Calculated properties

[DFT-r2SCAN] tetragonal SrRuO3 in I4/mcm, no. 140: density of states within about 0.2 eV of the Fermi energy = 0.255 states/eV per atom, spin polarization around the Fermi energy = -87.26 %, largest on-site spin moment = 1.428 Bohr magnetons; vs experiment: SrRuO3 (Pnma): ordered moment 1.4 μB (for Ru, at a low temperature, by neutron diffraction, on a powder)
[PBE+D3(BJ)] trigonal SnGeSe4 in P-3m1, no. 164, +3% [0001]/[1-100] shear strain: density of states within about 0.4 eV of the Fermi energy = 0.263 states/eV per atom, strain energy = -0.026 meV per atom, τ_shear = 0.067 GPa